DFT results

compound, symmetry, system, theory, remark, result, experimental value
YScInN3, P3m1, "neutral Sc vacancy, 24-atom cell", DFT-PBEsol, -, mean outward shift of the defect site's first shell of neighbours 0.150 Å; largest shift of a host atom 0.162 Å, -
ScAlGa₆O₁₂, P1, "neutral antisite scandium on the gallium sublattice (site 1 of 6), relative to the pure elements, supercell of 40 atoms", DFT-PBE, -, formation energy -4.2 eV, -
(100)-oriented AgInCuSn surface, Pmn2₁, thickness t = 4.1 Å, DFT (LDA), doubtful: it includes the strain energy of another functional's geometry, surface energy 0.9 J/m², -
InGa₂Al₃As₆, Pm, "zinc substitutional on gallium (site 1 of 2), 1-in-4 replacement", DFT-PBEsol, -, calculated widest gap near the Fermi level 0.762 eV; calculated gap between filled and empty levels 0.000 eV, -
Cu2CoSnS4, I-42m, "neutral Sn interstitial, 32-atom cell", DFT (LDA), "doubtful: the moment doesn't fit the electron count, so bands are partly filled on this k-mesh", net spin moment of the cell 2.216 μB; largest spin moment on one atom 1.559 μB, -
(100)-oriented Ir₂NiSi₆ surface, I4/mmm, thickness t = 5.9 Å, DFT-PBEsol, -, mean distance to the nearest neighbour 2.339 Å; distance between the film's outermost nuclei 3.958 Å; shortest distance between two atoms 2.268 Å, -
3C-SiC, F-43m, "nitrogen substitutional on carbon, 1-in-27 replacement", DFT-PBEsol, -, calculated widest gap near the Fermi level 1.219 eV; calculated gap between filled and empty levels 0.000 eV, "undoped SiC (3C, F-43m): band gap = 2.39 eV (298 K)"
ordered In₀.₅Al₀.₅P, P-4m2, "neutral phosphorus vacancy (next to 4 Al), cell size N_atoms = 32", rSCAN, doubtful, net spin moment of the cell 1 μB, -
(110)-oriented ordered Mg₀.₇₅Zn₀.₂₅O surface, P4/mmm, thickness t = 10.6 Å, PBE+D3(BJ), -, ionization potential 4.8 eV, -
ordered Zr₀.₂₅Ti₀.₇₅Si₂, Amm2, -, DFT (r2SCAN), -, lattice constant a 7.176 Å; lattice constant b 3.574 Å; lattice constant c 13.91 Å, -
3R-WS₂, -, "2D form, number of layers: 3", PBE0, -, calculated band gap 2.3 eV, "WS2 (R3m): optical gap = 2.02 eV (film, 1 layer, photoluminescence band centre)"
Sc2InN3, -, "(001) film, about 10 Å thick ({110} on the underlying cubic axes), with Ga for the outermost Sc", DFT-PBEsol, -, work function 5.1 eV, -
(110)-oriented LaSO surface, Cmce, thickness t = 5.4 Å, DFT-PBE, -, surface energy 0.8 J/m², -
Sr₂Ni₂SiGe, Pmm2, "aluminum substitutional on germanium, 1-in-4 replacement", DFT (r2SCAN), -, substitution energy 0.9 eV, -
(010)-oriented Ag₃SnP₇ surface, P2₁/m, thickness t = 16.5 Å, HSE06@PBE, -, ionization potential 5.5 eV, -
Th₃Si₂, P4/mbm, -, DFT (r2SCAN), -, lattice constant a 7.855 Å; lattice constant c 4.169 Å; density 9.713 g/cm³; mean distance to the nearest neighbour 2.874 Å; shortest distance between two atoms 2.498 Å, "a = 7.84, c = 4.152 Å (x-ray diffraction), density = 9.79 g/cm³ (X-ray)"